{"compound": "Hf2TiSe4S2", "space_group": "P-1, triclinic", "method": "rVV10", "calculated energy gap [eV]": 0.16}
{"compound": "Au2SnS3", "space_group": "Cc, monoclinic", "method": "DFT (PBEsol)", "density ρ [g cm⁻³]": 7.393, "⟨dNN⟩ [Å]": 2.328, "a-axis lattice constant [Å]": 7.062, "b [Å]": 11.95, "lattice parameter c [Å]": 7.004, "lattice angle β of the conventional cell [°]": 112.3}
{"compound": "Au3Cu5", "space_group": "Cmmm, orthorhombic", "system": "at p = 6 GPa", "method": "PET-MAD-S 1.6 (machine-learned potential)", "average volume per atom [Å³ per atom]": 13.4}
{"compound": "Mg2NbIn", "space_group": "P4/mmm, tetragonal", "method": "DFT-LDA", "E_f [eV per atom]": 0.00}
{"compound": "half-Heusler ZrCoAs", "method": "r2SCAN meta-GGA", "calculated minimum direct energy gap [eV]": 2.155}
{"compound": "Rb2NbSeBrCl4", "space_group": "I4mm", "method": "r2SCAN+D3(BJ)-ATM", "average volume per atom [Å³ per atom]": 29.3}
{"compound": "Mg2HgZnTe4", "space_group": "Pmm2", "method": "DFT (PBEsol)", "softest optical mode frequency at q = 0 (negative if unstable) [cm^-1]": 25.12}
{"compound": "AlPS3Se", "space_group": "P1, triclinic", "system": "ε_biax = +0.8% in the (001) plane", "method": "DFT (PBEsol)", "calculated energy gap [eV]": 1.75}
{"compound": "TiNbPtAl5", "space_group": "Pmm2, orthorhombic", "method": "AM05", "N(E) within ~0.2 eV of EF [states/eV per atom]": 0.494}
{"compound": "Li2Mg2AsP", "space_group": "P-4m2, tetragonal", "system": "2:2 superlattice", "method": "DFT (PBEsol)", "E_f [eV per atom]": -0.75}
{"compound": "Ge2Sn7C", "space_group": "R3m, rhombohedral", "method": "PET-OMat-S (machine-learned potential)", "bulk modulus B [GPa]": 43}
{"compound": "ZnAl3", "space_group": "C2/m, monoclinic", "method": "BEEF-vdW", "average volume per atom [Å³ per atom]": 16.2}
{"compound": "L12 MnPt3", "system": "ε_biax = +1.6% in the (110) plane", "method": "PBEsol+SOC", "net magnetic moment μ [μB per atom]": 1.05, "measured": "unstrained MnPt3 (Pm-3m): saturation moment per atom 1.01 μB"}
{"compound": "Cs4Ca2Te3S", "space_group": "Cm, monoclinic", "system": "sheared by +4.5% between the [001] and [010] axes", "method": "SCAN", "calculated minimum direct energy gap [eV]": 2.904}
{"compound": "GeAsSe", "space_group": "Pnna, orthorhombic", "system": "ε_biax = -3% in the (001) plane", "method": "r2SCAN+D3(BJ)", "remark": "without LO-TO splitting", "highest Γ-point phonon frequency [cm^-1]": 337}
{"compound": "VPt", "space_group": "Cmmm, orthorhombic", "method": "HISS", "average volume per atom [Å³ per atom]": 13.9, "measured": "VPt (P4/mmm): volume 14.08 Å³/atom (diffraction)"}
{"compound": "Mg2Sc2Ni", "space_group": "I4/mmm, tetragonal", "system": "ε_biax = +2% in the (001) plane", "method": "DFT-LDA", "N(E) within ~0.2 eV of EF [states/eV per atom]": 0.550, "elastic strain energy [meV/atom]": 5.014, "avg. in-plane stress (+ = tension) [GPa]": 2.318}
{"compound": "Ga4BP5", "space_group": "R3m", "method": "r2SCAN meta-GGA", "hole effective mass mh* harmonically averaged over directions [mₑ]": 0.233}
{"compound": "WSnS2Se2", "space_group": "P-3m1", "method": "rVV10", "bulk modulus B [GPa]": 41}
{"compound": "TlAlNAs", "space_group": "R3m, rhombohedral", "method": "rev-vdW-DF2", "N(E) within ~0.2 eV of EF [states/eV per atom]": 0.255}
{"compound": "CaCoCu2", "space_group": "R3m", "method": "PET-OMat-S (machine-learned potential)", "bulk modulus B [GPa]": 64}
{"compound": "Hf3S5Se", "space_group": "Cm", "method": "PET-MAD-S 1.6+D3(BJ) (machine-learned potential)", "E_f [eV per atom]": -1.84}
{"compound": "Ti3VNiZn", "space_group": "Imm2, orthorhombic", "method": "r2SCAN meta-GGA", "average volume per atom [Å³ per atom]": 14.7}
{"compound": "Al5As2Sb3", "space_group": "I-4m2", "system": "+2% biaxial strain in the (001) plane", "method": "DFT (PBEsol)", "softest optical mode frequency at q = 0 (negative if unstable) [cm^-1]": 54.13, "lattice thermal conductivity at 300 K, averaged over x, y and z [W/m-K]": 25.65, "phonon thermal conductivity perpendicular to the c-axis at 300 K [W/m-K]": 29.85, "isotopically pure lattice thermal conductivity κ_pure at 300 K, averaged over x, y and z [W/m-K]": 26.04}